DFT results

According to DFT-r2SCAN, cubic Mg<sub>6</sub>SiCTe<sub>2</sub> [Fm-3m] has a volume per atom of 21.2 Å³/atom.
At the DFT-PBEsol level, triclinic Zn<sub>3</sub>Mg<sub>3</sub>S<sub>5</sub>Se [P1] shows a volume per atom of 21.4 Å³/atom.
At the DFT-PBEsol level, orthorhombic WTiGe<sub>2</sub>Si<sub>2</sub> [F222] shows a volume per atom of 14.3 Å³/atom.
According to SevenNet-l3i5 (machine-learned potential), TbTaO4 [C2/c] has a volume per atom of 12.7 Å³/atom.
According to DFT-PBEsol, cubic SnFeNbLi [F-43m] has a volume per atom of 14.1 Å³/atom.
Experiment gives Ga2NiSc (Cmcm) a volume of 15.59 Å³/atom (diffraction). At the DFT-PBEsol level, orthorhombic Ga<sub>2</sub>NiSc [Cmcm] shows a volume per atom of 15.0 Å³/atom.
At the DFT-PBEsol level, antiferroelectric NaCN shows a volume per atom of 15.7 Å³/atom.
At the r2SCAN+rVV10 level, Ta6FeRu [C2/m] shows a volume per atom of 16.2 Å³/atom.
At the DFT-r2SCAN level, Sr4Ca4Si3Ge [I4mm] shows a volume per atom of 31.5 Å³/atom.
At the r2SCAN+D3(BJ) level, monoclinic AsSe<sub>2</sub> [C2/m] shows a volume per atom of 24.7 Å³/atom.
According to PET-OMat-S (machine-learned potential), monoclinic Mo<sub>2</sub>TiSi<sub>5</sub>Ge [C2] has a volume per atom of 14.0 Å³/atom.
Experimentally, PrAsTe (Pnma) has a volume of 26.90 Å³/atom (153 K, diffraction). According to PET-OMat-S (machine-learned potential), orthorhombic PrAsTe [Pnma] has a volume per atom of 28.1 Å³/atom.
At the DFT-r2SCAN level, cubic ordered Cd<sub>0.25</sub>Hg<sub>0.75</sub>S [P-43m] shows a volume per atom of 26.0 Å³/atom.
As measured, RuS2 (Pa-3) has a volume of 14.72 Å³/atom (diffraction). According to DFT-r2SCAN, pyrite-type RuS<sub>2</sub> [Pa-3] has a volume per atom of 14.9 Å³/atom.
At the DFT-r2SCAN level, Hf2ZrCN2 [Immm] shows a volume per atom of 12.1 Å³/atom.
At the r2SCAN+SOC level, HfTa3Sb4 [R3] shows a volume per atom of 20.3 Å³/atom.